Re2Co21B6 (Fm-3m): calculated and measured properties

Lattice constant a. Calculations give 10.42 Å with DFT-PBE. Measurements give 10.494 Å (Cr23C6 type (tau)), 10.513 Å (diffraction) and 10.516 Å (Cr23C6 type (tau)).

Volume. Calculations give 9.76 Å³/atom with DFT-PBE and 9.64 Å³/atom with DFT (r2SCAN). Experiment gives 10.02 Å³/atom (diffraction).